crystal & symmetry & system & functional & remark & result & experimental value \\
\hline
Na2HgSnSe4 & I-4 & - & DFT (LDA) & doubtful: it includes the strain energy of another functional's geometry & energy of formation -0.59 eV per atom & - \\
GaAl3As3Sb & R3m & - & PET-OMAD-S (machine-learned potential) & - & bulk modulus 61 GPa & - \\
Ba2Sr2P2O & I4/mmm & - & DFT (r2SCAN) & - & hole mass (harmonic mean over directions) 0.358 m_e & - \\
KBeSb & P-6m2 & - & DFT (LDA) & - & volume 25.7 Å³ per atom & - \\
Ba3Mg2Cu2As4 & P-3m1 & - & PBE0 & - & volume 25.9 Å³ per atom & - \\
SrCu2Si & P6_3/mmc & lattice fixed to that of CaCu2Si & DFT (r2SCAN) & - & mean distance to the nearest neighbour 2.511 Å; mean distance from the Sr site to its 14 nearest neighbours 3.214 Å & - \\
ZnGa2SeS3 & Cm & - & DFT-PBEsol & - & mean electron mass 0.18 electron masses & - \\
BaAu2ZnGa & I-4m2 & - & DFT-PBEsol & without LO-TO splitting & top optical phonon 162 cm⁻¹ & - \\
CuAu-ordered copper indium disulfide & P-4m2 & (100) plane strained biaxially by +3%, remaining dimensions unchanged & DFT-PBEsol & without LO-TO splitting & top optical phonon 278 cm⁻¹ & unstrained CuInS2 (I-42d): highest zone-centre phonon = 328 cm⁻¹ (infrared spectroscopy) \\
Ni2CuGa4 & I4/mmm & - & hybrid DFT (HSE06) & - & density of states within about 0.2 eV of the Fermi level 0.233 states/eV per atom & - \\
Ba2SrSO6 & Fm-3m & - & DFT (r2SCAN) & without LO-TO splitting & top optical phonon 746 cm⁻¹ & - \\
MgNi3S4 & P-43m & shear strain of +4.5% between the [001] and [110] directions & hybrid DFT (HSE06) & - & density of states within about 0.2 eV of the Fermi level 0.543 states/eV per atom; energy relative to the unstrained cell 1.122 meV/atom; shear stress 0.584 GPa & - \\
Mn3Ge & I4/mmm & -1% (100) biaxial strain & DFT (r2SCAN) & not the ground state & lowest optical phonon at the zone centre (negative if imaginary) 177.0 cm⁻¹ & - \\
LuY3Ag2 & P4/mmm & - & rev-vdW-DF2 & - & density of states within about 0.2 eV of the Fermi level 0.994 states/eV per atom & - \\
H4FeO2Br2 & C2/m & - & HLE16 & - & largest spin moment on one atom 3.593 μB & - \\
Ca3Sc2O7 & I4/mmm & - & hybrid DFT (HSE06) & - & volume 13.6 Å³ per atom & - \\
RuCuNiAl3 & P3m1 & - & PET-OMat-S (machine-learned potential) & - & volume 13.0 Å³ per atom & - \\
LuRu3B & Pm-3m & on the lattice of HfRu3B & hybrid DFT (HSE06) & without LO-TO splitting & top optical phonon 582 cm⁻¹ & - \\
Sn3PtS4Se2Te2 & P1 & - & r2SCAN+D3(BJ) & - & lowest optical phonon at the zone centre (negative if imaginary) 59.88 cm⁻¹ & - \\
bismuth selenide iodide & C2/m & - & rVV10 & without LO-TO splitting & top optical phonon 171 cm⁻¹ & BiSeI (Pnma): highest zone-centre phonon = 181 cm⁻¹ (film, Raman) \\
Y3RhAl3Ge2 & P-62m & - & hybrid DFT (HSE06) & - & theoretical band gap 0.00 eV & - \\
TaNiAs & P6_3/mmc & - & DFT-PBEsol & - & volume 14.2 Å³ per atom & - \\
Sr2Au3Ga & Pmm2 & - & PET-OMAD-S (machine-learned potential) & without LO-TO splitting & top optical phonon 186 cm⁻¹ & - \\
Pt5AlGa & P4/mmm & - & hybrid DFT (HSE06) & - & volume 15.5 Å³ per atom & - \\